First-principles data

r²SCAN+U+rVV10 run on Cs4MnCl6 (R-3c) finished: computed least direct gap = 4.47 eV
GGA-PBEsol run on FeB₃ (P2₁/m, No. 11) finished: volume = 7.1 Å³ per atom
r²SCAN run on DyYb (R-3m) (remark: 4f levels left out) finished: computed band gap = 0.00 eV
r²SCAN+U run on InNiBaO₄ (R3̄, No. 148) finished: energy above competing phases = 56 meV/atom
LAK run on MgNaP (P4/nmm, No. 129) finished: net magnetic moment = 0.00 μB per atom
HSE06+D3 run on NbRuO₅ (P1̄, No. 2) finished: largest atomic moment = 1.35 μB, magnetisation = 0.00 T, lead of parallel spins over the best other order = -66 meV per magnetic atom
r²SCAN+rVV10 run on ZnBe2Te3 (Imm2) finished: computed least direct gap = 2.49 eV
G0W0 from r²SCAN (with r²SCAN's spin-orbit coupling added) run on NaSrSb (Pnma) finished: computed least direct gap by G0W0 with spin-orbit coupling = 2.02 eV, computed excess of the least direct gap over the band gap by G0W0 with spin-orbit coupling = 0.03 eV
HSE run on AlBN₂ (I4̄2d, No. 122) finished: computed band gap = 4.17 eV
HSE run on TaAlSiO₆ (I4₁md, No. 109) finished: computed least direct gap = 3.90 eV, density = 6.52 g/cm³, energy above competing phases = 141 meV/atom
r²SCAN run on OsScSr₂O₆ (Fm3̄m, No. 225) finished: volume = 12.8 Å³ per atom
r²SCAN run on TcPb₂O₄ (P4₂/mbc, No. 135) finished: formation energy = -1.44 eV per atom
r²SCAN run on InRuCa₂ (Pmma, No. 51) finished: volume = 27.7 Å³ per atom
r²SCAN run on WVMnTe₆ (P3m1, No. 156) finished: shear modulus = 14 GPa, Young's modulus = 35 GPa
r²SCAN run on CuMnTi₂ (Fm3̄m, No. 225) finished: formation energy = -0.07 eV per atom
optB86b-vdW run on Ra5Pb2Te4 (R-3m) finished: volume = 44.4 Å³ per atom
r²SCAN+rVV10 run on ZnKSb (P6₃/mmc, No. 194) finished: volume = 30.4 Å³ per atom [experimental value: volume 31.24 Å³/atom (diffraction)]
r²SCAN run on NbHfLaO₅ (Cmc2₁, No. 36) finished: density = 7.49 g/cm³, energy above competing phases = 44 meV/atom, cohesive energy = 7.31 eV/atom
r²SCAN run on AlRh₂Li(100) slab (Fm3̄m, No. 225) finished: surface energy = 2.05 J/m²
r²SCAN run on CrK₃H₇ (Fmm2, No. 42) finished: shear modulus = 15 GPa, Young's modulus = 39 GPa
r²SCAN+rVV10 run on WZrSe₄ (P1, No. 1) finished: volume = 23.2 Å³ per atom
r²SCAN run on Sn₂Zn₅Pt₃ (P6₃mc, No. 186) finished: net magnetic moment = 0.00 μB per atom
r²SCAN run on Mo₇N₂₄ (Im3̄m, No. 229) finished: formation energy = -0.05 eV per atom
r²SCAN+rVV10 run on Ga₂Zn₂MgP₄ (R3m, No. 160), no spin finished: volume = 19.4 Å³ per atom